Simulation summary

Compound, Space group, System, Method, E_form [eV per atom], experiment
Sr4SnO6, R-3c, -, r2SCAN, -2.74, -
Rb₅CuI₄, I4/mmm, -, r2SCAN+rVV10, -1.22, -
CsAg2NbSe4, Ama2, -, r2SCAN+rVV10, -0.80, -
Zr₆PdZn, Pm-3, -, r2SCAN, -0.20, -
B2 PdCu, Pm-3m, -, r2SCAN, -0.12, formation enthalpy -25.3 kJ/mol
hexagonal InGaO₃, P6₃/mmc, no spin, r2SCAN, -1.97, -
Sn₂O(PO₄)₂, C2/m, -, r2SCAN, -2.14, -
Eu₂SbI, R-3m, -, r2SCAN, -1.52, -
La5Ir2O12, C2/m, -, r2SCAN, -2.81, -
CaGe2O3, Pnma, -, r2SCAN, -1.81, -
Sr₂PrInTe₅, Cmc2₁, -, r2SCAN+rVV10, -1.49, -
ZrPd₂, I4/mmm, -, r2SCAN, -0.79, -
Y₂AsS, R-3m, -, r2SCAN, -2.08, -
MgAs₂, I4₁22, -, r2SCAN, -0.42, -
Th₂Ir₆B, Fm-3m, -, r2SCAN, -0.78, -
ZnInGaO₄, R3m, -, HSEsol, -1.81, -
TlTeSe₂, P-1, -, HSE06+D3, -0.12, -
Cs₂Cd₂S₃, C2/m, -, r2SCAN+rVV10, -1.10, -
La8NiIr5, I-4, -, r2SCAN, -0.69, -
Sb₂TeBr, R-3m, -, r2SCAN+rVV10, -0.27, -
Pt₂ZnGa, P4/mmm, -, r2SCAN+rVV10, -0.62, -
Ca₂IrO₃, Immm, -, r2SCAN, -2.24, -
BaHg₂Sn₂, P4/nmm, -, r2SCAN, -0.45, -
CsInI2, R-3m, -, r2SCAN+rVV10, -1.09, -
K₂NaInSb₂, Cmce, -, r2SCAN, -0.63, -
MgZnSn₂As₄, I-4, -, r2SCAN+rVV10, -0.32, -
UHSe, P-6m2, -, r2SCAN, -1.25, -
BeIn₂Te₄, I-4, -, r2SCAN+rVV10, -0.44, -
CaAg₂O₄, I4₁/a, -, r2SCAN, -1.11, -
In₄AsP₃, I-42m, -, r2SCAN, -0.38, -
La₂BiN, P4/nmm, -, optB86b-vdW, -1.36, -
Pa₂Co₆C, Fm-3m, -, r2SCAN, -0.13, -